First-principles data

compound & space group & system & method & remark & result & experiment \\
\hline
BaMn2Sb2 & I4/mmm & - & rVV10 & - & longitudinal speed of sound 3.31 km/s; transverse speed of sound 1.76 km/s; Debye temperature 193 K & Debye temperature = 207 K (tetragonal ThCr2Si2-type, calorimetric, PPMS calorimetry) \\
hcp dysprosium & P63/mmc & - & optB88-vdW & - & longitudinal speed of sound 2.94 km/s; transverse speed of sound 1.68 km/s; Debye temperature 178 K & longitudinal speed of sound = 3000 m/s (hcp), transverse speed of sound = 1720 m/s, Debye temperature = 158 K (hcp, calorimetric) \\
Pb3Bi(PO4)3 & Cc & on the r2SCAN structure & PBEsol-1/2 & - & calculated least direct gap 5.85 eV & - \\
ThO2 (thoria) & Fm-3m & - & r2SCAN & - & formation energy -4.20 eV per atom & formation enthalpy = -293.2 kcal/mol (face-centered cubic, 298 K) \\
filled skutterudite LaOs4Sb12 & - & - & rev-vdW-DF2 & - & volume 24.3 Å³ per atom & - \\
LuMnO3 (lutetium manganite) & P63cm & - & BEEF-vdW & - & spin moment of Mn 3.14 μB & ordered moment = 3.7 μB (hexagonal YMnO3 type, for Mn, neutron diffraction) \\
Hf-Au compound Hf2Au & I4/mmm & - & r2SCAN, corrected for spin-orbit coupling & - & formation energy -0.48 eV per atom & - \\
shcherbinaite (vanadium(V) oxide) & - & - & PBE & - & formation energy -2.29 eV per atom & formation enthalpy = -373 kcal/mol (298 K) \\
barium gadolinium indium selenide (Ba2GdInSe5) & Cmc21 & - & RPBE & in its own antiferromagnetic order & net magnetic moment 0.00 μB per atom & - \\
B2 CoAl & Pm-3m & - & PBE & - & volume 11.6 Å³ per atom & - \\
V2CAs MAX phase & - & - & r2SCAN & - & longitudinal speed of sound 7.64 km/s; transverse speed of sound 4.41 km/s; Debye temperature 637 K & Debye temperature = 444 K (211 MAX phase, calorimetric) \\
eta-AuSn4 & Ccce & - & rVV10 & - & formation energy -0.07 eV per atom & AuSn4 (phase not stated): formation enthalpy = -9.25 kcal/mol, or -0.0802 eV/atom (298.15 K) \\
wakefieldite (yttrium orthovanadate) & - & - & rev-vdW-DF2 & - & lattice constant a 7.141 Å; lattice constant c 6.293 Å & a = 7.118, c = 6.289 Å (zircon type, single crystal) \\
cubic cesium silver antimony chloride & - & on the r2SCAN+rVV10 structure & G₀W₀@r2SCAN & - & calculated least direct gap 3.87 eV & - \\
β-SrCN2 & R-3m & - & optB86b-vdW & - & lattice constant a 3.945 Å; lattice constant c 15.160 Å & a = 3.973, c = 15.028 Å (293 K, diffraction) \\
Sc5Ga3 & P63/mcm & - & HSE06 & - & lattice constant a 8.092 Å; lattice constant c 5.981 Å & a = 8.067, c = 6.036 Å (Si3Mn5 type) \\
phenacite-type germanium(IV) nitride & - & - & HSE06+D3 & - & calculated least direct gap 3.93 eV & - \\
NiAs-type manganese arsenide & - & - & r2SCAN0 & - & lattice constant a 3.815 Å; lattice constant c 5.978 Å & a = 3.71, c = 5.69 Å (NiAs type) \\
chalcopyrite copper gallium telluride & - & - & rev-vdW-DF2 & - & elastic constant C33 69.8 GPa; elastic constant C44 32.4 GPa; elastic constant C66 32.8 GPa & - \\
calcite-type cobalt(II) carbonate & - & - & PBE+D3 & D3 may have made this false & lattice constant a 4.669 Å; lattice constant c 14.835 Å & a = 4.658, c = 14.958 Å (calcite type (cobalticalcite), 299 K, X-ray diffraction) \\
scheelite-type BaMoO4 & I41/a & - & rev-vdW-DF2, under hydrostatic pressure & - & bulk modulus 62 GPa & bulk modulus = 56 GPa (scheelite, high-pressure synchrotron powder X-ray diffraction) \\
hP12-tungsten diboride & - & - & BEEF-vdW & - & formation energy -0.33 eV per atom & - \\
rutile-type nickel(II) fluoride & - & - & LDA & - & elastic constant C33 241 GPa; elastic constant C44 41.9 GPa; elastic constant C66 112 GPa & C33 = 220.8 GPa (300 K, ultrasonic pulse superposition), C44 = 46.5 GPa (300 K, ultrasonic pulse superposition), C66 = 99.4 GPa (300 K, ultrasonic pulse superposition) \\
MnPSe3 & R-3 & - & LDA & in its own antiferromagnetic order & net magnetic moment 0.00 μB per atom & - \\
rock-salt BaTe & Fm-3m & on the r2SCAN+rVV10 structure & G₀W₀@r2SCAN, plus r2SCAN's shift by spin-orbit coupling & - & calculated least direct gap 3.16 eV & - \\
alpha-KHF2 & I4/mcm & - & SCAN & without LO-TO splitting & highest zone-center phonon frequency 1280 cm⁻¹ & highest zone-centre phonon = 1450 cm⁻¹ (infrared absorption between 90 and 293 K) \\
pyrite-type osmium disulfide & - & - & LDA & - & formation energy -0.59 eV per atom & formation enthalpy = -35 kcal/mol, or -0.506 eV/atom (298 K) \\
monoclinic bismuth manganite & C2/c & - & PBE+D3 & - & volume 12.2 Å³ per atom & - \\
InVO4 & Cmcm & - & optB86b-vdW, Reuss's bound, as under hydrostatic pressure & - & bulk modulus 74 GPa & bulk modulus = 69 GPa (powder, synchrotron X-ray diffraction in a diamond-anvil cell) \\
tetragonal spinel trimanganese tetraoxide & - & - & revPBE+D3 & D3 may have made this false & elastic constant C33 142 GPa; elastic constant C44 41.3 GPa; elastic constant C66 21.1 GPa & - \\
gahnite (zinc aluminate) & - & - & r2SCANh & - & calculated band gap 5.79 eV & - \\
FePS3 (iron phosphorus trisulfide) & C2/m & - & r2SCAN+rVV10 & in its own antiferromagnetic order & net magnetic moment 0.00 μB per atom & - \\